Computed values

At the PET-OMat-S (machine-learned potential) level, GaB2AsSb2 [P3m1] shows a ΔHf of 0.33 eV per atom.

At the DFT (LDA) level, ZnNS3 [C2/m] shows a ΔHf of -0.09 eV per atom.

At the rev-vdW-DF2 level, Pb3ZnO4 [Cm] shows a ΔHf of -1.14 eV per atom.

According to DFT (PBE), InAlO3 [Cm] has a ΔHf of -2.16 eV per atom.

According to DFT (r2SCAN), Y3InN4 [R-3m] has a ΔHf of -1.51 eV per atom.

At the MACE-MPA-0+D3(BJ) (machine-learned potential) level, diaspore-type ScHO2 shows a ΔHf of -2.84 eV per atom. Measurements on ScHO2 (orthorhombic) find a formation enthalpy of -1093.3 kJ/mol (298 K).

At the DFT (PBE) level, ordered Mg0.5Zn0.5S0.5Se0.5 [R3m] (remark: doubtful: it includes the strain energy of another functional's geometry) shows a ΔHf of -1.06 eV per atom.

According to MACE-MPA-0+D3(BJ) (machine-learned potential), HfSi3O8 [P3m1] has a ΔHf of -3.00 eV per atom.

At the SevenNet-0 (machine-learned potential) level, Sr2BiNbO6 [Pmm2] shows a ΔHf of -2.38 eV per atom.

At the PET-OMat-S (machine-learned potential) level, CeAg2Ga2 [I4/mmm] shows a ΔHf of -0.33 eV per atom.

At the DFT (PBEsol) level, RuMoWTiO8 [Pm] shows a ΔHf of -2.08 eV per atom.

According to vdW-DF-cx, TaSi4C3Ge2 [P3m1] (remark: doubtful: it includes the strain energy of another functional's geometry) has a ΔHf of 0.11 eV per atom.

At the PET-MAD-S 1.6 (machine-learned potential) level, Ga2InAsSb2 [P3m1] shows a ΔHf of -0.23 eV per atom.

According to AM05, ferroelectric LiTaO3 has a ΔHf of -2.75 eV per atom. In the lab, LiTaO3 (R3c) shows a formation enthalpy of -1416 kJ/mol (rhombohedral, powder, 298 K, oxide melt solution calorimetry with thermochemical cycle).

At the DFT (PBE) level, RbLaSn2O6 [I-42m] shows a ΔHf of -2.01 eV per atom.

According to DFT (r2SCAN), Pb3Hg2S5 [C2/m] has a ΔHf of -0.41 eV per atom.